Calculations on TeSe₃O₈ (Pm, no. 6) with r²SCAN+D3(BJ) yield a photon energy at which the absorption coefficient reaches 10 μm⁻¹ of 4.328 eV, a reflectance at 589 nm of 14.19 %, a RI at 589 nm of 2.209, an imaginary part of the refractive index at 589 nm of 0.000, a RI at 193 nm of 2.207 and an imaginary part of the refractive index at 193 nm of 1.486.

Calculations on the neutral Liᵢ defect in ordered Si₀.₅Ge₀.₃Sn₀.₂ (Imm2, no. 44) (30-atom cell, from the pure elements) with r²SCAN (remark: doubtful) yield a ΔEf of 0.19 eV.

With GGA-PBEsol, we obtain for BaSrZrTaO₆ (F-43m, no. 216) (remark: doubtful: the cell and its end members may not have kept one structure) a ΔE_mix vs. Fm-3m Ba₂ZrTaO₆ and Fm-3m Sr₂ZrTaO₆ of 2.617 meV per atom.

Calculations on the neutral V_La defect (site 2 of 4) in H-type La₂Si₂O₇ (P-1, no. 2) (44-atom cell, from the pure elements) with N12 yield a ΔEf of 13.96 eV.

With r²SCAN, we obtain for the neutral Auᵢ defect in MnAu₁₄Ge (Amm2, no. 38) (32-atom cell) a greatest distance moved by any host atom of 2.739 Å.

With PET-OMAD-S (machine-learned potential), we obtain for Ta₃Ir₂PdGaIn₂ (Amm2, no. 38) a Debye characteristic temperature from elastic data of 303.5 K.

With PET-OMat-S+D3(BJ) (machine-learned potential), we obtain for HfZrSSe3 (Cm) a frequency of the lowest Γ-point optical mode (negative values denote imaginary frequencies) of 63.88 cm-1.

Calculations on MgLaZnIn (F-43m, no. 216) with BLYP yield a calculated E_gap of 0.00 eV.

Calculations on an atomically thin sheet of SiSe (Cmc2₁, no. 36) (1 layer) with vdW-DF-cx yield a VBM depth below vacuum of 5.10 eV.

Calculations on the neutral W_Mo defect (next to 8 W) in Nb₂W₄Mo₃ (P-3m1, no. 164) (36-atom cell, from the pure elements) with PET-MAD-S 1.6 (machine-learned potential) yield a ΔEf of -0.15 eV.

Calculations on VW3B8 (P6/mmm) with MACE-MPA-0 (machine-learned potential) yield a C44 of 148.7 GPa, a maximum phonon frequency at Γ (simulation cell) of 893.2 cm-1, a ΔE_mix vs. P6/mmm VB₂ and P6/mmm WB₂ of -16.96 meV per atom, a νH of 0.240, a polycrystalline longitudinal elastic wave velocity vl of 6.841 km/s and a vt (polycrystal) of 4.003 km/s.

Calculations on V₂NbMoTe₈ (Pmm2, no. 25) with r²SCAN+rVV10 yield a D(E) averaged from about 0.4 eV below to about 0.4 eV above EF of 0.410 states/eV per atom, a spin polarization near the Fermi level of 9.88 % and a largest local magnetic moment (spin contribution) of 1.306 μB.

With r²SCAN-L, we obtain for WTiO₄(0 0 1) surface (P2₁, no. 4) (15.2 Å film) (remark: doubtful: it includes the strain energy of another functional's geometry) a surface energy γ of 1.65 J/m2.

With GGA-PBEsol, we obtain for Mg₂InBi(1 0 0) surface (Pmmn, no. 59) (8.0 Å film) (remark: doubtful: the k-mesh, or the interpolation on it, may be too coarse) a vacuum work function of 3.69 eV.

With r²SCAN, we obtain for ordered In₀.₇₅Al₀.₂₅As (P3m1, no. 156) an atomic volume of 27.0 Å³/atom.

As measured, SbTaO4 (Pna21) has a band gap of 3.7 eV (powder, diffuse reflectance). Calculations on SbTaO₄ (Cmc2₁, no. 36) with HSEsol yield a calculated E_gap of 3.73 eV.

With mBEEF, we obtain for the Ti_W defect (site 1 of 2) in Ta₃W₂Mo₂P₇ (P3m1, no. 156) (1 in 6) a D(E) averaged from about 0.4 eV below to about 0.4 eV above EF of 0.357 states/eV per atom.

Calculations on Fe₅BrO₈ (Pmm2, no. 25) (far pair) with HSE06 yield a largest local magnetic moment (spin contribution) of 4.176 μB.

With r²SCAN, we obtain for Sr₃Ga₂As₄ (C2/m, no. 12) an atomic volume of 27.4 Å³/atom.

Calculations on the Nb_La defect in MgLa₂GeO₆ (R-3, no. 148) (1 in 8) with WC (remark: doubtful: it includes the strain energy of another functional's geometry) yield a substitution energy E_sub of 6.32 eV.

Calculations on ordered Ta₀.₅Nb₀.₅W₀.₅Mo₀.₅(1 1 0) surface (P4mm, no. 99) (6.8 Å film) with r²SCAN+SOC yield a D(E) averaged from about 0.2 eV below to about 0.2 eV above EF of 0.953 states/eV per atom.

Calculations on Nb₅Se₄ (I4/m, no. 87) with rMS-RPBEl yield a D(E) averaged from about 0.4 eV below to about 0.4 eV above EF of 0.543 states/eV per atom.

Calculations on Sc₄ZrRh(1 1 0) surface (C2/m, no. 12) (6.3 Å film) with vdW-DF-cx yield a vacuum work function of 2.34 eV.

With LDA, we obtain for InTe (Fm-3m, no. 225) a D(E) averaged from about 0.4 eV below to about 0.4 eV above EF of 0.415 states/eV per atom.